[GGA-PBE] ReSTe (F-43m, no. 216) (remark: doubtful: the gap is so narrow that the bands may be crossed or inverted): calculated VBM–CBM gap = 0.07 eV
[HSE06@PBE] CdCl₂ (R-3m, no. 166), +1.5% shear strain between [0001] and [1-100]: calculated VBM–CBM gap = 4.69 eV; vs lab value: unstrained CdCl2 (R-3m): band gap = 6.4 eV (single crystal, near-normal-incidence reflectance)
[GGA-PBEsol] Al₂Ga₂InN₅ (Cm, no. 8), +2.4% uniaxial strain along [001], other dimensions held: calculated VBM–CBM gap = 1.41 eV
[optB86b-vdW] VNbS4 (P-6m2): calculated VBM–CBM gap = 0.00 eV
[MS2] Ni₃Y₂PCl (R3m, no. 160): calculated VBM–CBM gap = 0.00 eV
[r²SCAN] antiperovskite GaCr₃N (Pm-3m, no. 221): calculated VBM–CBM gap = 0.00 eV
[GGA-PBE] Zn₃Mg₂O₅ (R3m, no. 160), +2.4% biaxial strain in the (0001) plane, other dimensions held: calculated VBM–CBM gap = 1.13 eV; vs lab value: Zn0.6Mg0.4O (alloy, wurtzite, P63mc): optical gap = 4.35 eV (film, 298 K, approximate, excitonic absorption edge, barrier layers, optical transmittance)
[GGA-PBE] AlLuLaScO₆ (R3, no. 146), on the lattice of ScLaBiAlO6: calculated VBM–CBM gap = 4.58 eV